formula; space group; case; theory; remark; result; experiment
Ba2MgSeO6; Fm-3m; -; HSE06; -; computed electronic band gap 2.6 eV; -
Mo3GeSi5; I4mm; ε_biax = +2% in the (110) plane, all other strains zero; optPBE-vdW; -; "density of states N(E) averaged over approximately EF ± 0.2 eV 0.127 states/eV per atom; strain energy Es 15.97 meV per atom; ⟨σ∥⟩ (tension positive) 8.654 GPa"; -
Zr2N2Te; P-3m1; -; PBEsol; -; "density of states N(E) averaged over approximately EF ± 0.2 eV 0.138 states/eV per atom; total energy with respect to the P63/mmc structure 3.94 meV per atom"; -
HfMoNb; I4mm; -; r2SCAN; -; "density of states N(E) averaged over approximately EF ± 0.2 eV 1.255 states/eV per atom; average electron speed at the Fermi level 3.398 10⁵ m/s; total energy with respect to the P4/nmm structure -4.96 meV per atom"; -
Cs2RbZn12As9; Cmmm; -; PBEsol; -; ΔHf -0.3 eV atom⁻¹; -
Cs3Cl2Br; P-3m1; -; TPSS; -; conduction-band effective mass 0.40 m₀; -
AgSbSe2; R-3m; -; r2SCAN; -; "polycrystalline shear modulus in the Voigt-Reuss-Hill approximation 21.64 GPa; aggregate Young's modulus Y (VRH) 58.38 GPa; single-crystal elastic constant C11 105.4 GPa; single-crystal elastic constant C12 48.15 GPa; single-crystal elastic constant C13 50.23 GPa; single-crystal elastic constant C33 78.27 GPa"; -
Cd2Zn5Te7; R3m; -; PBEsol; -; conduction-band effective mass 0.07 m₀; -
PrFe2C2; I4/mmm; -; WC; -; net magnetic moment μ 0.3 μ_B/atom; -
Pt5Cu; P-62m; -; r2SCAN; -; volume per atom 15 Å³/atom; -
CuVF6; R-3; -; LDA; doubtful; direction-averaged hole mass mh (harmonic mean) 1.197 m₀; -
fcc rhodium; -; (110) biaxial strain, ε = +2%; HISS; -; computed electronic band gap 0.0 eV; unstrained Rh (Fm-3m): band gap = 0 eV (a metal, no gap)